Calculated properties

Calculations on MgMnO$_{3}$ ilmenite with Boltzmann equation in r2SCAN+U (remark: without scattering by spins) yield a ratio of maximum to minimum directional lattice thermal conductivity at 300 K from the Boltzmann transport equation with r2SCAN+U of 1.33, a lowest directional κ$_{L}$ at 300 K (r2SCAN+U, phonon BTE) of 18.34 W/mK and a r2SCAN+U direction-averaged lattice thermal conductivity κ$_{L}$ at 300 K of 22.4 W/mK.

With Boltzmann equation in r2SCAN+U, we obtain for spinel CoCr$_{2}$O$_{4}$ (remark: without scattering by spins) a ratio of maximum to minimum directional lattice thermal conductivity at 300 K from the Boltzmann transport equation with r2SCAN+U of 1.00, a lowest directional κ$_{L}$ at 300 K (r2SCAN+U, phonon BTE) of 54.06 W/mK and a r2SCAN+U direction-averaged lattice thermal conductivity κ$_{L}$ at 300 K of 54.1 W/mK.

With Boltzmann equation in r2SCAN+U, we obtain for olivine MgCoSiO$_{4}$ (remark: without scattering by spins) a ratio of maximum to minimum directional lattice thermal conductivity at 300 K from the Boltzmann transport equation with r2SCAN+U of 1.79, a lowest directional κ$_{L}$ at 300 K (r2SCAN+U, phonon BTE) of 4.58 W/mK and a r2SCAN+U direction-averaged lattice thermal conductivity κ$_{L}$ at 300 K of 6.88 W/mK.

With Boltzmann equation in r2SCAN+U, we obtain for Cr2F5 [C2/c] (remark: without scattering by spins) a ratio of maximum to minimum directional lattice thermal conductivity at 300 K from the Boltzmann transport equation with r2SCAN+U of 2.36, a lowest directional κ$_{L}$ at 300 K (r2SCAN+U, phonon BTE) of 2.18 W/mK and an orientation-averaged phonon thermal conductivity at T = 300 K from r²SCAN+U Boltzmann transport calculations of 3.95 W/mK.

Calculations on BaMn$_{2}$O(PO$_{4}$)$_{2}$ [C2, No. 5] with Boltzmann equation in r2SCAN+U (remark: without scattering by spins) yield a ratio of maximum to minimum directional lattice thermal conductivity at 300 K from the Boltzmann transport equation with r2SCAN+U of 3.61, a lowest directional κ$_{L}$ at 300 K (r2SCAN+U, phonon BTE) of 1.16 W/mK, an orientation-averaged phonon thermal conductivity at T = 300 K from r²SCAN+U Boltzmann transport calculations of 2.69 W/mK and an average lattice thermal conductivity at 300 K for a grain size of 50 nm (r2SCAN+U) of 1.9 W/mK.

Calculations on RaCaCu$_{2}$O$_{4}$ [P4/mmm, No. 123] with Boltzmann equation in r2SCAN+U (remark: without scattering by spins) yield a ratio of maximum to minimum directional lattice thermal conductivity at 300 K from the Boltzmann transport equation with r2SCAN+U of 2.58, a lowest directional κ$_{L}$ at 300 K (r2SCAN+U, phonon BTE) of 2.40 W/mK, an orientation-averaged phonon thermal conductivity at T = 300 K from r²SCAN+U Boltzmann transport calculations of 4.91 W/mK and an average lattice thermal conductivity at 300 K for a grain size of 50 nm (r2SCAN+U) of 3.6 W/mK.

With Boltzmann equation in r2SCAN+U, we obtain for BaV3O8 [P21/m] (remark: without scattering by spins) a ratio of maximum to minimum directional lattice thermal conductivity at 300 K from the Boltzmann transport equation with r2SCAN+U of 2.27, a lowest directional κ$_{L}$ at 300 K (r2SCAN+U, phonon BTE) of 0.87 W/mK and a r2SCAN+U direction-averaged lattice thermal conductivity κ$_{L}$ at 300 K of 1.40 W/mK.

With Boltzmann equation in r2SCAN+U, we obtain for Mg$_{2}$Ni$_{3}$O$_{5}$ [Immm, No. 71] (remark: without scattering by spins) a ratio of maximum to minimum directional lattice thermal conductivity at 300 K from the Boltzmann transport equation with r2SCAN+U of 1.38, a lowest directional κ$_{L}$ at 300 K (r2SCAN+U, phonon BTE) of 23.24 W/mK and an orientation-averaged phonon thermal conductivity at T = 300 K from r²SCAN+U Boltzmann transport calculations of 27.90 W/mK.

With Boltzmann equation in r2SCAN+U, we obtain for triple perovskite Ba$_{3}$CoTa$_{2}$O$_{9}$ (remark: without scattering by spins) a ratio of maximum to minimum directional lattice thermal conductivity at 300 K from the Boltzmann transport equation with r2SCAN+U of 1.21, a r2SCAN+U phonon thermal conductivity at 300 K in the direction of poorest heat conduction of 4.86 W/mK and an orientation-averaged phonon thermal conductivity at T = 300 K from r²SCAN+U Boltzmann transport calculations of 5.54 W/mK.

Calculations on SnVO$_{4}$ [Cmmm, No. 65] with Boltzmann equation in r2SCAN+U (remark: without scattering by spins) yield a ratio of maximum to minimum directional lattice thermal conductivity at 300 K from the Boltzmann transport equation with r2SCAN+U of 1.73, a lowest directional κ$_{L}$ at 300 K (r2SCAN+U, phonon BTE) of 16.27 W/mK and a r2SCAN+U direction-averaged lattice thermal conductivity κ$_{L}$ at 300 K of 22.3 W/mK.

Calculations on Li4Sn5O12 [C2/c] with Boltzmann equation in r2SCAN+U yield a ratio of maximum to minimum directional lattice thermal conductivity at 300 K from the Boltzmann transport equation with r2SCAN+U of 1.77, a lowest directional κ$_{L}$ at 300 K (r2SCAN+U, phonon BTE) of 3.78 W/mK, a mean phonon Γ/ω (r2SCAN+U, 300 K) of 2.4 % and an orientation-averaged phonon thermal conductivity at T = 300 K from r²SCAN+U Boltzmann transport calculations of 5.15 W/mK.

With Boltzmann equation in r2SCAN+U, we obtain for α-CoV$_{2}$O$_{6}$ (remark: without scattering by spins) a ratio of maximum to minimum directional lattice thermal conductivity at 300 K from the Boltzmann transport equation with r2SCAN+U of 2.56, a lowest directional κ$_{L}$ at 300 K (r2SCAN+U, phonon BTE) of 2.63 W/mK, an orientation-averaged phonon thermal conductivity at T = 300 K from r²SCAN+U Boltzmann transport calculations of 4.65 W/mK and an average lattice thermal conductivity at 300 K for a grain size of 50 nm (r2SCAN+U) of 3.6 W/mK.

With Boltzmann equation in r2SCAN+U, we obtain for ZnV$_{2}$O$_{4}$ [I4$_{1}$/a, No. 88] (remark: without scattering by spins) a ratio of maximum to minimum directional lattice thermal conductivity at 300 K from the Boltzmann transport equation with r2SCAN+U of 1.07, a lowest directional κ$_{L}$ at 300 K (r2SCAN+U, phonon BTE) of 26.21 W/mK and a r2SCAN+U direction-averaged lattice thermal conductivity κ$_{L}$ at 300 K of 26.83 W/mK.

With Boltzmann equation in r2SCAN+U, we obtain for GeVO(PO$_{4}$) [P$\bar{1}$, No. 2] (remark: without scattering by spins) a ratio of maximum to minimum directional lattice thermal conductivity at 300 K from the Boltzmann transport equation with r2SCAN+U of 1.46, a lowest directional κ$_{L}$ at 300 K (r2SCAN+U, phonon BTE) of 3.24 W/mK and a r2SCAN+U direction-averaged lattice thermal conductivity κ$_{L}$ at 300 K of 3.87 W/mK.

Calculations on Ba$_{2}$MnO$_{3}$ [C2/c, No. 15] with Boltzmann equation in r2SCAN+U (remark: without scattering by spins) yield a ratio of maximum to minimum directional lattice thermal conductivity at 300 K from the Boltzmann transport equation with r2SCAN+U of 1.27, a lowest directional κ$_{L}$ at 300 K (r2SCAN+U, phonon BTE) of 1.70 W/mK and a r2SCAN+U direction-averaged lattice thermal conductivity κ$_{L}$ at 300 K of 1.93 W/mK.

Calculations on Sr$_{2}$FeTaO$_{6}$ [P2$_{1}$/c, No. 14] with Boltzmann equation in r2SCAN+U (remark: without scattering by spins) yield a ratio of maximum to minimum directional lattice thermal conductivity at 300 K from the Boltzmann transport equation with r2SCAN+U of 1.28, a lowest directional κ$_{L}$ at 300 K (r2SCAN+U, phonon BTE) of 2.83 W/mK and a r2SCAN+U direction-averaged lattice thermal conductivity κ$_{L}$ at 300 K of 3.28 W/mK.

With Boltzmann equation in r2SCAN+U, we obtain for SrCaMn(PO$_{4}$)$_{2}$ [P$\bar{1}$, No. 2] (remark: without scattering by spins) a ratio of maximum to minimum directional lattice thermal conductivity at 300 K from the Boltzmann transport equation with r2SCAN+U of 1.26, a lowest directional κ$_{L}$ at 300 K (r2SCAN+U, phonon BTE) of 1.58 W/mK and a r2SCAN+U direction-averaged lattice thermal conductivity κ$_{L}$ at 300 K of 1.78 W/mK.

With Boltzmann equation in r2SCAN+U, we obtain for Mn$_{3}$WO$_{6}$ [R$\bar{3}$, No. 148] (remark: without scattering by spins) a ratio of maximum to minimum directional lattice thermal conductivity at 300 K from the Boltzmann transport equation with r2SCAN+U of 1.15, a lowest directional κ$_{L}$ at 300 K (r2SCAN+U, phonon BTE) of 1.86 W/mK and an orientation-averaged phonon thermal conductivity at T = 300 K from r²SCAN+U Boltzmann transport calculations of 2.05 W/mK.

With Boltzmann equation in r2SCAN+U, we obtain for Ca$_{2}$CuO$_{3}$ [Immm, No. 71] (remark: without scattering by spins) a ratio of maximum to minimum directional lattice thermal conductivity at 300 K from the Boltzmann transport equation with r2SCAN+U of 1.30, a lowest directional κ$_{L}$ at 300 K (r2SCAN+U, phonon BTE) of 8.74 W/mK and a r2SCAN+U direction-averaged lattice thermal conductivity κ$_{L}$ at 300 K of 9.70 W/mK.

Calculations on CuZn$_{2}$(AsO$_{4}$)$_{2}$ [P$\bar{1}$, No. 2] with Boltzmann equation in r2SCAN+U (remark: without scattering by spins) yield a ratio of maximum to minimum directional lattice thermal conductivity at 300 K from the Boltzmann transport equation with r2SCAN+U of 2.05, a lowest directional κ$_{L}$ at 300 K (r2SCAN+U, phonon BTE) of 3.72 W/mK, an orientation-averaged phonon thermal conductivity at T = 300 K from r²SCAN+U Boltzmann transport calculations of 5.82 W/mK and an average lattice thermal conductivity at 300 K for a grain size of 20 nm (r2SCAN+U) of 2.61 W/mK.

With Boltzmann equation in r2SCAN+U, we obtain for alpha-Cu$_{3}$V$_{2}$O$_{8}$ (remark: without scattering by spins) a ratio of maximum to minimum directional lattice thermal conductivity at 300 K from the Boltzmann transport equation with r2SCAN+U of 2.83, a lowest directional κ$_{L}$ at 300 K (r2SCAN+U, phonon BTE) of 1.48 W/mK, an orientation-averaged phonon thermal conductivity at T = 300 K from r²SCAN+U Boltzmann transport calculations of 2.90 W/mK and an average lattice thermal conductivity at 300 K for a grain size of 20 nm (r2SCAN+U) of 1.91 W/mK.

With Boltzmann equation in r2SCAN+U, we obtain for YMoO$_{3}$ [Pnma, No. 62] (remark: without scattering by spins) a ratio of maximum to minimum directional lattice thermal conductivity at 300 K from the Boltzmann transport equation with r2SCAN+U of 1.41, a lowest directional κ$_{L}$ at 300 K (r2SCAN+U, phonon BTE) of 1.62 W/mK, an orientation-averaged phonon thermal conductivity at T = 300 K from r²SCAN+U Boltzmann transport calculations of 1.96 W/mK and an average lattice thermal conductivity at 300 K for a grain size of 50 nm (r2SCAN+U) of 1.7 W/mK.

Calculations on rhodochrosite (MnCO3) [R-3c] with Boltzmann equation in r2SCAN+U (remark: without scattering by spins) yield a ratio of maximum to minimum directional lattice thermal conductivity at 300 K from the Boltzmann transport equation with r2SCAN+U of 1.03, a lowest directional κ$_{L}$ at 300 K (r2SCAN+U, phonon BTE) of 6.57 W/mK and a r2SCAN+U direction-averaged lattice thermal conductivity κ$_{L}$ at 300 K of 6.68 W/mK. Experimentally, it has a thermal conductivity of 3.85 W/(m K) (polycrystal, 97% dense, 304 K, measured on a machined disk).

With Boltzmann equation in r2SCAN+U, we obtain for MgNb$_{4}$VO$_{12}$ [P1, No. 1] (remark: without scattering by spins) a ratio of maximum to minimum directional lattice thermal conductivity at 300 K from the Boltzmann transport equation with r2SCAN+U of 1.57, a lowest directional κ$_{L}$ at 300 K (r2SCAN+U, phonon BTE) of 4.45 W/mK and an orientation-averaged phonon thermal conductivity at T = 300 K from r²SCAN+U Boltzmann transport calculations of 5.84 W/mK.

Calculations on pseudobrookite-type CoTi$_{2}$O$_{5}$ with Boltzmann equation in r2SCAN+U (remark: without scattering by spins) yield a ratio of maximum to minimum directional lattice thermal conductivity at 300 K from the Boltzmann transport equation with r2SCAN+U of 1.12, a lowest directional κ$_{L}$ at 300 K (r2SCAN+U, phonon BTE) of 8.32 W/mK and a r2SCAN+U direction-averaged lattice thermal conductivity κ$_{L}$ at 300 K of 8.71 W/mK. As measured, it has a thermal conductivity of 3.045 W/(m K) (polycrystal, 295 K, transient plane source).

With Boltzmann equation in r2SCAN+U, we obtain for Mn2FeCr3O8 [R-3m] (remark: without scattering by spins) a ratio of maximum to minimum directional lattice thermal conductivity at 300 K from the Boltzmann transport equation with r2SCAN+U of 1.00, a lowest directional κ$_{L}$ at 300 K (r2SCAN+U, phonon BTE) of 26.15 W/mK and a r2SCAN+U direction-averaged lattice thermal conductivity κ$_{L}$ at 300 K of 26.16 W/mK.

Calculations on Mg$_{2}$VO$_{3}$ [P$\bar{3}$m1, No. 164] with Boltzmann equation in r2SCAN+U (remark: without scattering by spins) yield a ratio of maximum to minimum directional lattice thermal conductivity at 300 K from the Boltzmann transport equation with r2SCAN+U of 1.36, a lowest directional κ$_{L}$ at 300 K (r2SCAN+U, phonon BTE) of 24.99 W/mK and an orientation-averaged phonon thermal conductivity at T = 300 K from r²SCAN+U Boltzmann transport calculations of 31.06 W/mK.

With Boltzmann equation in r2SCAN+U, we obtain for Ruddlesden–Popper Ca$_{3}$Mn$_{2}$O$_{7}$ [Cmc2$_{1}$, No. 36] (remark: without scattering by spins) a ratio of maximum to minimum directional lattice thermal conductivity at 300 K from the Boltzmann transport equation with r2SCAN+U of 1.14, a lowest directional κ$_{L}$ at 300 K (r2SCAN+U, phonon BTE) of 4.35 W/mK, an orientation-averaged phonon thermal conductivity at T = 300 K from r²SCAN+U Boltzmann transport calculations of 4.65 W/mK and an average lattice thermal conductivity at 300 K for a grain size of 20 nm (r2SCAN+U) of 2.39 W/mK.

With Boltzmann equation in r2SCAN+U, we obtain for Mg$_{2}$FeNb$_{2}$O$_{8}$ [C2/c, No. 15] (remark: without scattering by spins) a ratio of maximum to minimum directional lattice thermal conductivity at 300 K from the Boltzmann transport equation with r2SCAN+U of 1.50, a lowest directional κ$_{L}$ at 300 K (r2SCAN+U, phonon BTE) of 3.86 W/mK and a r2SCAN+U direction-averaged lattice thermal conductivity κ$_{L}$ at 300 K of 4.70 W/mK.

Calculations on murdochite-type Ni$_{6}$MnO$_{8}$ with Boltzmann equation in r2SCAN+U (remark: without scattering by spins) yield a ratio of maximum to minimum directional lattice thermal conductivity at 300 K from the Boltzmann transport equation with r2SCAN+U of 1.00, a r2SCAN+U phonon thermal conductivity at 300 K in the direction of poorest heat conduction of 16.74 W/mK and an orientation-averaged phonon thermal conductivity at T = 300 K from r²SCAN+U Boltzmann transport calculations of 16.74 W/mK.

Calculations on σ-Ni$_{2}$P$_{2}$O$_{7}$ [P2$_{1}$/c, No. 14] with Boltzmann equation in r2SCAN+U (remark: without scattering by spins) yield a ratio of maximum to minimum directional lattice thermal conductivity at 300 K from the Boltzmann transport equation with r2SCAN+U of 1.14, a lowest directional κ$_{L}$ at 300 K (r2SCAN+U, phonon BTE) of 3.06 W/mK and an orientation-averaged phonon thermal conductivity at T = 300 K from r²SCAN+U Boltzmann transport calculations of 3.33 W/mK.

Calculations on Mn$_{5}$Fe$_{4}$O$_{12}$ [P$\bar{1}$, No. 2] with Boltzmann equation in r2SCAN+U (remark: without scattering by spins) yield a ratio of maximum to minimum directional lattice thermal conductivity at 300 K from the Boltzmann transport equation with r2SCAN+U of 1.20, a lowest directional κ$_{L}$ at 300 K (r2SCAN+U, phonon BTE) of 10.78 W/mK and a r2SCAN+U direction-averaged lattice thermal conductivity κ$_{L}$ at 300 K of 11.93 W/mK.